First-principles data

| compound | space group | system | measured | method | remark | result |
|---|---|---|---|---|---|---|
| Ge1 O8 Si2 Sn1 | P1 | - | - | HSE06@PBE | - | computed smallest direct gap 5.373 eV |
| Bi1 Ca2 Nb1 O6 | P4/mmm | - | - | DFT-PBE | - | density 5.260 g/cm³; mean distance to the nearest neighbour 2.221 Å; lattice constant a 4.237 Å; lattice constant c 8.407 Å; mean distance from the Ca site to its 12 nearest neighbours 2.989 Å |
| WAsBr | - | sheet, +1% biaxial strain in its plane | - | DFT (r2SCAN) | - | computed smallest direct gap 0.958 eV |
| Te1 Zn1 | F-43m | (001)-plane biaxial strain: -1.5% | unstrained Te1 Zn1 (F-43m): volume = 28.22 Å³/atom (diffraction) | PET-MAD-S 1.6 (machine-learned potential) | - | volume 28.1 Å³/atom |
| N2 Ti1 W1 | R-3m | under an applied pressure of 6 GPa | - | DFT (LDA) | - | density of states within about 0.2 eV of the Fermi level 0.511 states/eV per atom; mean Fermi velocity 6.159 10⁵ m/s |
| wurtzite BN | - | (0001)-plane biaxial strain: +3% | unstrained BN (hexagonal, AA' stacking, P63/mmc): highest zone-centre phonon = 1367 cm⁻¹ (infrared spectroscopy) | DFT-PBE | without LO-TO splitting | highest zone-center phonon frequency 1075 cm-1 |
| Al3 Ga1 Sc2 Si4 Ta2 | C2 | - | - | DFT-PBEsol | - | computed band gap 0.00 eV |
| Ta3 W1 | P4/mmm | - | - | EAM (force field) | - | shear modulus (Hill average) 82.46 GPa; Young's modulus (Hill average) 219.6 GPa; elastic constant C11 341.8 GPa; elastic constant C12 137.5 GPa; elastic constant C13 175.9 GPa; elastic constant C33 291.0 GPa |
| half-Heusler HfNiSi | - | - | - | PET-OMat-S (machine-learned potential) | - | bulk modulus 160 GPa |
| Mg | Im-3m | - | Mg (P63/mmc): volume = 23.24 Å³/atom (diffraction) | MEAM (force field) | - | volume 22.8 Å³/atom |
| Cl2 Co1 | P-3m1 | - | Cl2 Co1 (rhombohedral, R-3m): ordered moment = 3 μB (for Co, neutron diffraction) | LDA+U | - | largest spin moment on one atom 2.614 μB |
| Y2NBr3 | Ibam | at 3 GPa | - | DFT-PBEsol | - | volume 22.4 Å³/atom |